Calculated properties

formula; symmetry; case; method; result; measured
ordered AlAs0.5P0.5; Pmc21; (010) surface; r2SCAN; ionization energy 5.59 eV; -
beryllium orthosilicate (Be2SiO4); I-42d; -; HSE06; calculated band gap 8.05 eV; Be2SiO4 (R-3): band gap = 8.5 eV (single crystal, 300 K, estimate from VUV reflection and luminescence excitation spectra)
PaHf2O2N3; Cmcm; (041) surface; r2SCAN; surface energy 1.23 J/m²; -
RhCuGa2; P4222; -; r²SCAN+rVV10; magnetic moment 0.00 μB per atom; -